DFT-PBEsol predicts that tetragonal magnesium copper oxide (MgCu4O5) (space group #119) has a density of 5.311 g/cm³, an avg. NN distance r_NN of 1.932 Å, an a-axis length of 3.243 Å, a c-axis lattice parameter of 21.32 Å and an average nearest-neighbor distance at the 4-coordinate Cu site of 1.935 Å.
DFT-PBEsol predicts that zinc-blende GaAs (space group F-43m) has a density of 5.294 g/cm³, an avg. NN distance r_NN of 2.451 Å, an a-axis length of 5.661 Å and an average nearest-neighbor distance at the 4-coordinate As site of 2.451 Å. Measurements on it find a density of 5.32 g/cm³ (zincblende, 300 K) and a = 5.653 Å (cubic zinc blende, XRD peak at bulk reference position).
DFT-PBE gives PtMn3 (space group Pm-3m) a density of 12.38 g/cm³, an avg. NN distance r_NN of 2.575 Å, an a-axis length of 3.641 Å and an average nearest-neighbor distance at the 12-coordinate Mn site of 2.575 Å. In the lab, it shows a = 3.833 Å (293 K, X-ray powder diffraction).
DFT-PBEsol gives monoclinic niobium tungsten oxide (NbW3O8) (space group #8) a density of 8.703 g/cm³, an avg. NN distance r_NN of 1.936 Å, an a-axis length of 12.04 Å, a b-axis lattice constant of 3.997 Å, a c-axis lattice parameter of 6.565 Å and a cell angle beta (conventional cell) of 111.1 degrees.